When FeNiSi4 (space group R-3m) is calculated with DFT (PBE), the density of states within about 0.4 eV of the Fermi energy is 0.420 states/eV per atom.
We ran DFT (PBE) on CoNi2S4 (space group I41/amd) and found that its cell parameter a is 6.638 Å and its unit-cell parameter c is 9.388 Å.
When the (10-10) facet of Ta2WN3 (space group P-62m) (8.9 Å thick layer) is calculated with DFT (PBE), the vacuum work function is 4.7 eV.
When Bi substituting for Sn (site 2 of 2) in SnC (space group P63mc) (1 in 16) is calculated with DFT (PBEsol) (remark: doubtful: the moment doesn't fit the electron count, so bands are partly filled on this k-mesh), the total magnetic moment per cell is 0.654 Bohr magnetons and the largest on-site spin moment is 0.070 Bohr magnetons.
When BiPd (space group P63/mmc) is calculated with PET-OMAD-S (machine-learned potential), the mean atomic volume is 22 A^3/atom. In the lab, BiPd (P63/mmc) shows a volume of 22.04 Å³/atom (diffraction).
We ran DFT (PBEsol) on Li3LaAg4 (space group Im-3m) and found that its crystallographic density D_x is 6.239 g/cm3, its mean nearest-neighbour distance is 2.945 Å, its cell parameter a is 6.802 Å, its average distance d_avg from Li to the 8 nearest atoms is 2.945 Å and its average distance d_avg from La to the 8 nearest atoms is 2.945 Å.
We ran DFT-LDA on WMoN2 (space group P63/mmc) (remark: doubtful: the average over energy may be far from the value at the Fermi level itself, and can even change the other way) and found that its density of states within about 0.4 eV of the Fermi energy is 0.387 states/eV per atom.
We ran DFT (PBEsol) on a two-dimensional structure of NbWS4 (space group Cm) (1 monolayer) (remark: doubtful: it includes the strain energy of another functional's geometry) and found that its heat of formation is -1.0 eV/atom.
When S substituting for Te (site 3 of 4) in Cd5SeTe4 (space group Cm) (1 in 12) is calculated with MACE-MPA-0 (machine-learned potential), the substitution energy is -0.2 eV.
When Si substituting for N (site 1 of 2) in Ti4N4SO (space group Cm) (1 in 12) is calculated with MACE-MPA-0 (machine-learned potential), the substitution energy is 0.8 eV.
We ran PBE+D3(BJ) on Ca3BN3 (space group P4/mmm) and found that its calculated widest gap in the density of states around E_F is 0.592 eV and its calculated gap between the highest occupied and lowest unoccupied levels is 0.592 eV.
When a neutral Ge-on-Sn antisite (next to 1 Ge and 3 Sn) in Sn2Ge5Si (space group R3m) (32-atom cell) is calculated with SCAN, the density of states within about 0.4 eV of the Fermi energy is 0.111 states/eV per atom.
We ran PET-OMAD-S (machine-learned potential) on the (11-20) facet of MgHg2STe2 (space group P3m1) (6.7 Å thick layer) and found that its surface formation energy is 0.2 J/m².
When Ta substituting for Mo in MoAs2 (space group C2/m) (16.7% Ta) is calculated with DFT (PBEsol), the density of states within about 0.4 eV of the Fermi energy is 0.403 states/eV per atom.
We ran GFN1-xTB (tight binding) on Ge5C3 (space group P-43m) and found that its longitudinal sound speed in the polycrystalline material is 6.268 km s⁻¹, its transverse elastic wave velocity in the polycrystal is 3.571 km s⁻¹ and its θ_D from elastic constants is 475.8 K.
We ran DFT-LDA on the (110) facet of ZrTi4N5 (space group I4/mmm) (8.5 Å thick layer) and found that its vacuum work function is 2.9 eV.